CdAs2 (cadmium diarsenide) (P-3m1, trigonal) / DFT-LDA / D(E) averaged from about 0.2 eV below to about 0.2 eV above EF 0.346 states/eV per atom / average band velocity magnitude at EF 8.552 10⁵ m/s
Hf2GaC (R-3m, rhombohedral) / PET-OMat-S (machine-learned potential) / frequency of the lowest Γ-point optical mode (negative values denote imaginary frequencies) 109.7 cm⁻¹
MgBi4O8 (P-1, triclinic), (001)-plane biaxial strain: +1% / MS1 / computed lowest direct bandgap 1.297 eV
Mg2Si (Fm-3m), -2.4% uniaxial strain along [001] / PET-MAD-S 1.6 (machine-learned potential) / E_strain 4.749 meV/atom / uniaxial normal stress (compression negative) -3.008 GPa
RbMgCl3 (rubidium magnesium chloride) (Pm-3m, cubic), (110)-plane biaxial strain: -0.5% / WC / frequency of the lowest Γ-point optical mode (negative values denote imaginary frequencies) 58.30 cm⁻¹
NiAu2Sn2 (P-6m2, hexagonal) / PET-OMat-S (machine-learned potential) / frequency of the lowest Γ-point optical mode (negative values denote imaginary frequencies) 24.36 cm⁻¹
La2SeF2Cl2 (R-3m), +2.4% uniaxial strain along [1-100], other dimensions held / PET-MAD-S 1.6+D3(BJ) (machine-learned potential) / E_strain 4.938 meV/atom / uniaxial normal stress (compression negative) 2.839 GPa
Fe2Co3Ge (P-3m1, trigonal), -3% strain along [0001], no Poisson relaxation / r2SCAN+rVV10 / net spin moment 1.8 μB per atom
Au2Al2STeSe2 (C2, monoclinic) / PET-MAD-S 1.6 (machine-learned potential) (remark: without LO-TO splitting) / highest Γ-point phonon frequency 395 cm⁻¹
SrO4Br2 (Ccce, orthorhombic) / PBEsol+D3(BJ) (remark: doubtful: it relaxed to a cell whose proportions differ from the given one's by over 8%) / frequency of the lowest Γ-point optical mode (negative values denote imaginary frequencies) 56.16 cm⁻¹
HgBiOTe (Cmme, orthorhombic), at 1.5 GPa / HSE06 hybrid DFT / computed band-gap energy 0.0 eV
HfS2 (hafnium disulphide) (P63mc, hexagonal) / vdW-DF3-opt2 (remark: without LO-TO splitting) / highest Γ-point phonon frequency 328 cm⁻¹ [measured: HfS2 (P-3m1): highest zone-centre phonon 336 cm⁻¹ (single crystal, Raman scattering)]
ZrAuCuAl (F-43m, cubic), lattice parameters set to ZrNiCuAl values / HISS / D(E) averaged from about 0.2 eV below to about 0.2 eV above EF 0.266 states/eV per atom
Y3Ru2Ni (P4/mmm, tetragonal) / r2SCAN meta-GGA / ΔEf -0.4 eV/atom
YAgCu (I4mm, tetragonal) / HSE06 hybrid DFT / Debye characteristic temperature from elastic data 253.7 K
TaNbN (P4/nmm) / HSE06 hybrid DFT / frequency of the lowest Γ-point optical mode (negative values denote imaginary frequencies) 100.9 cm⁻¹
NbPtPd4 (P2/m, monoclinic) / rev-vdW-DF2 / computed band-gap energy 0.0 eV
TaCo3S4 (P-43m), on the lattice of VCo3S4 / MACE-MPA-0 (machine-learned potential) (remark: without LO-TO splitting) / highest Γ-point phonon frequency 383 cm⁻¹
Ba2GaTaO6 (Fm-3m, cubic) / r2SCAN+D3(BJ) / atomic volume 13 Å³/atom
Sc4Au6CuPd (I4mm, tetragonal) / SCAN / computed band-gap energy 0.0 eV
KLi2As (R3m, rhombohedral) / PET-OMat-S (machine-learned potential) / shear modulus (VRH average) 11.35 GPa / VRH Young's modulus 28.47 GPa / elastic stiffness coefficient c11 65.92 GPa / elastic stiffness coefficient c12 8.83 GPa / elastic stiffness coefficient c13 -0.88 GPa / elastic stiffness coefficient c33 37.45 GPa
double perovskite Cs2NaYI6 / HSE06 hybrid DFT / computed lowest direct bandgap 4.231 eV [measured: Cs2NaYI6 (P21/c): optical gap 3.65 eV (powder, diffuse reflectance)]
InAlP2 (P3m1, trigonal), (0001)-plane biaxial strain: +3% / N12 / computed band-gap energy 1.6 eV [measured: Al0.5In0.5P (alloy, F-43m): smallest direct gap 2.69 eV (film, 5 K)]
RaAl2Br6 (R3), on the lattice of RaGa2Br6 / rev-vdW-DF2 / computed band-gap energy 3.3 eV
GaAlB2N4 (Cm, monoclinic), (100)-plane biaxial strain: -2.4% / DFT (PBEsol) / E_strain 19.20 meV/atom / average in-plane stress (tensile positive) -15.58 GPa
TaCu3Al2 (P4/mmm, tetragonal) / revTPSS / atomic volume 13 Å³/atom
CaB2SiS6 (P1, triclinic) / vdW-DF3-opt1 (remark: doubtful) / harmonic average of the effective mass of holes over crystal directions 1.177 m0
CaLiScIn (F-43m, cubic) / DFT (PBEsol) (remark: without LO-TO splitting) / highest Γ-point phonon frequency 283 cm⁻¹
BiTeO (I4/mmm, tetragonal) / SevenNet-0 (machine-learned potential) (remark: doubtful: it relaxed to a cell whose proportions differ from the given one's by over 8%) / elastic stiffness coefficient c11 72.24 GPa / elastic stiffness coefficient c12 58.14 GPa / elastic stiffness coefficient c13 40.12 GPa / elastic stiffness coefficient c33 70.91 GPa / elastic stiffness coefficient c44 -1.46 GPa
ZnSiN2 (zinc silicon nitride) (R3m, rhombohedral) / HSE06 hybrid DFT / computed lowest direct bandgap 2.057 eV
RbSnInBr4Cl2 (C2, monoclinic), (001)-plane biaxial strain: -2.4% / DFT-LDA / computed lowest direct bandgap 2.292 eV
RbBa2SbO (P4/mmm, tetragonal) / PBEsol+D3 (remark: doubtful: it includes the strain energy of another functional's geometry) / ΔEf -1.6 eV/atom